At the PET-MAD-S 1.6 (machine-learned potential) level, AgIn2 (space group #160) (uniaxial strain ∥ [11-20]: +0.75%) (remark: doubtful: the cells may differ in a second way, such as a distortion that only some of them made, so their differences needn't come from the stated change) shows a volume of 23.0 Å³/atom. Experiment gives unstrained AgIn2 (I4/mcm) a volume of 22.17 Å³/atom (diffraction). According to LCBOP (force field), cubic diamond (C) (uniaxial ε_[001] = -3%, ε_⊥ = 0) has a lowest zone-centre optic mode frequency (negative when imaginary) of 952.8 cm-1. According to CHGNet 0.3.0 (machine-learned potential), Ba2SrTi3O9 (space group #65) (pressurized to 4 GPa) has a volume of 12.6 Å³/atom. At the GGA-PBEsol level, Ti2TaVSi4 (space group #47) (uniaxial strain ∥ [100]: +2.4%) shows a lattice parameter a of 3.566 angstrom, a b-axis lattice constant of 4.305 angstrom, a lattice constant c of 7.389 angstrom, a calculated density of 6.439 g/cm^3, a ⟨d_NN⟩ of 2.548 angstrom and a minimum first-shell coordination distance d_min of Ta of 2.623 angstrom. At the GGA-PBE level, anti-CdI2-type Ag2F shows a volume of 15.5 Å³/atom. As measured, Ag2F (P-3m1) has a volume of 14.56 Å³/atom (diffraction). At the GGA-PBEsol level, TiBiRu2O6 (space group #146) shows a calculated density of 8.003 g/cm^3, a ⟨d_NN⟩ of 2.008 angstrom, a lattice parameter a of 5.129 angstrom, a lattice constant c of 15.16 angstrom and an average distance from the Ru site to its 6 nearest neighbors of 2.077 angstrom. According to vdW-DF-cx, HfTiO4 (space group I-4m2) (remark: without LO-TO splitting) has a maximum zone-center phonon frequency (no LO-TO splitting) of 686 cm-1. At the LDA level, a 2D form of GaSe shows a valence band maximum below the vacuum level of 6.04 eV. According to LDA+U, 4H-BaMnO3 (space group #194) (+3% isotropic strain within the (11-20) plane) (remark: not the ground state) has a largest on-site spin moment of 2.934 Bohr magnetons. Measurements on BaMnO3 (P63cm) find an ordered moment of 1.31 μB (for Mn, at 1.7 K, by neutron diffraction, on a powder). At the r²SCAN level, Cs2AgCr3F12 (space group R-3m) shows a largest on-site spin moment of 2.860 Bohr magnetons. At the GGA-PBEsol level, LuNiP (space group #216) (remark: without LO-TO splitting) shows a maximum zone-center phonon frequency (no LO-TO splitting) of 252 cm-1. At the LDA level, CuZn7C2 (space group #123) shows a volume of 12.9 Å³/atom. At the PET-OMat-S (machine-learned potential) level, Ge5Sn3 (space group P3m1) (-1.2% uniaxial strain along [0001]) shows a volume of 28.3 Å³/atom. At the LAK level, fluorite-type CoSi2 (space group Fm-3m) shows a volume of 12.7 Å³/atom. Experimentally, it has a volume of 12.87 Å³/atom (diffraction). According to GGA-PBE, Ti4Al2CN (space group #164) has a density of states at the Fermi energy of 0.500 states/eV per atom. At the GGA-PBE level, L12 NbRh3 shows a density of states within about 0.2 eV of the Fermi energy of 0.551 states/eV per atom and a ⟨v_F⟩ of 5.312 10⁵ m/s. At the GGA-PBEsol level, CdZnSeTe (space group P3m1) shows a lattice parameter a of 4.292 angstrom, a lattice constant c of 7.041 angstrom, a calculated density of 5.682 g/cm^3 and a ⟨d_NN⟩ of 2.540 angstrom. At the r²SCAN level, cubic SnTe shows a compression modulus of 44 GPa. As measured, it has a bulk modulus of 43.5 GPa (cubic, 300 K). According to CHGNet 0.3.0 (machine-learned potential), Al6P5As (space group #156) has a volume of 21.3 Å³/atom. According to rev-vdW-DF2, GaAsP2Te6 (space group P21) has an average distance from the Te site to the atoms in its nearest-neighbour shell of 2.624 angstrom. At the GGA-PBEsol level, Ca3In (space group #225) shows a volume of 31.2 Å³/atom. According to LDA, NbTaC2 (space group P4/mmm) has a volume of 10.8 Å³/atom. At the PET-MAD-S 1.6 (machine-learned potential) level, Pb5Ge3Si2 (space group #8) shows a lowest zone-centre optic mode frequency (negative when imaginary) of 34.04 cm-1. At the HSE level, MgTiS3 (space group #8) shows a calculated direct gap E_g,dir of 0.822 eV. According to r²SCAN, CoNiSi2 (space group #123) (constrained to the CoPdSi2 lattice) has a magnetic moment of 0.22 μB/atom. At the rigid-ion Morse (force field) level, SrCaTi2O6 (space group #121) (+1.6% isotropic strain within the (001) plane) shows a strain energy E_s of 4.567 meV per atom and a mean biaxial stress (tension positive) of 3.837 GPa. At the MACE-MPA-0 (machine-learned potential) level, ScZnGaC2 (space group #115) shows a heat of formation of 0.41 eV per atom. According to GGA-PBE, La2ScInO6 (space group #14) has a volume of 14.1 Å³/atom. According to GGA-PBEsol, corundum V2O3 (space group R-3c) has a largest on-site spin moment of 1.018 Bohr magnetons. Measurements on it find an ordered moment of 1.2 μB (for V). At the GGA-PBEsol level, SnGeSi2O8 (space group #47) shows a directionally averaged hole effective mass (harmonic mean) of 1.350 m_e. At the GGA-PBE level, Hg2SeTe (space group #160) (remark: doubtful) shows a single-crystal elastic constant C44 of 10.80 GPa, a ν_VRH of 0.354, a longitudinal sound velocity v_l (polycrystalline) of 2.686 km s⁻¹, a v_t (polycrystal) of 1.277 km s⁻¹ and an elastic Debye temperature θ_D of 131.8 K. At the PBE+D3 level, CuPb4Se4S4 (space group #160) (-1.2% isotropic strain within the (0001) plane) shows a calculated VBM–CBM gap of 0.00 eV.